When VRhB3 [Cmcm] is calculated with DFT-r2SCAN, the bulk modulus B is 302 GPa.

When Mn2FeO3 [P2] is calculated with r²SCAN+U, the bulk modulus B is 161 GPa.

When ZnMg6C3 [Ia-3] is calculated with DFT-r2SCAN, the bulk modulus B is 69 GPa.

We ran DFT-r2SCAN on Al4Hf3C6 [R-3m] and found that its bulk modulus B is 205 GPa.

We ran DFT-r2SCAN on BiSn2Ir3 [P-62m] and found that its bulk modulus B is 166 GPa.

When HBO2 [P1] is calculated with DFT-r2SCAN, the bulk modulus B is 72 GPa.

When GaZn2Nb [P4_2/mmc] is calculated with DFT-r2SCAN, the bulk modulus B is 140 GPa.

When BaPbMnReO6 [Imm2] is calculated with DFT-r2SCAN, the bulk modulus B is 95 GPa.

When In8Zn2Ag7Eu2 [C2/m] is calculated with DFT-r2SCAN, the bulk modulus B is 68 GPa.

We ran DFT-r2SCAN on WTi2C3 [C2/m] and found that its bulk modulus B is 306 GPa.

When InWO4 [Pnma] is calculated with DFT-r2SCAN, the bulk modulus B is 18 GPa.

We ran DFT-r2SCAN on Pt4Li3Ge [Cmmm] and found that its bulk modulus B is 151 GPa.

We ran r²SCAN+U on FeVO4 [C2/m] and found that its bulk modulus B is 140 GPa. In experiments on FeVO4 (P2/c), the bulk modulus is 174 GPa (high-pressure powder XRD).

We ran r²SCAN+U on MoTiLaSrO6 [Pc] and found that its bulk modulus B is 180 GPa.

When Zn2Cu3Fe3 [P4/mmm] is calculated with DFT-r2SCAN, the bulk modulus B is 150 GPa.

We ran r²SCAN+rVV10 on AlSb3 [P3m1] and found that its bulk modulus B is 47 GPa.

We ran DFT-r2SCAN on CdIr2Se4 [P-3m1] and found that its bulk modulus B is 63 GPa.

We ran DFT-r2SCAN on purple plague (Al2Au) and found that its bulk modulus B is 119 GPa.

We ran r²SCAN+rVV10 on SnAg2 [P-3m1] and found that its bulk modulus B is 81 GPa.

We ran DFT-r2SCAN on ordered Nb3Sn0.25Ge0.75 [R-3c] and found that its bulk modulus B is 177 GPa.

We ran DFT-r2SCAN on Sc4Ca3O8 [R-3m] and found that its bulk modulus B is 140 GPa.

We ran r²SCAN+rVV10 on IrGaSe3 [P-3m1] and found that its bulk modulus B is 49 GPa.

We ran DFT-r2SCAN on In2MgO4 [Imma] and found that its bulk modulus B is 156 GPa.

We ran DFT-PBEsol on OsGe2 [P4/mmm] and found that its bulk modulus B is 155 GPa.